First-principles data

Formula  Symmetry  System  Method  Result  experiment
tetragonal CsO2  I4/mmm  at 2 GPa  MACE-MPA-0 (machine-learned potential)  volume per atom 22.4 Å^3/atom  CsO2 (I4/mmm) at ambient pressure: volume = 24.55 Å³/atom (diffraction)
BiSbSe2Te  R3m, no. 160  -  DFT-LDA  volume per atom 27.8 Å^3/atom  -
PbZrO3 (lead zirconium oxide)  Amm2, no. 38  -2.4% uniaxial strain along [100]  PET-OMAD-S+D3(BJ) (machine-learned potential)  volume per atom 14.0 Å^3/atom  unstrained PbZrO3 (Amm2): volume = 14.36 Å³/atom (diffraction)
orthorhombic InS  Pnnm  at 2 GPa  DFT (PBEsol)  maximum first-shell In–neighbour separation r_max 2.743 angstrom; volume change -5.982 %  -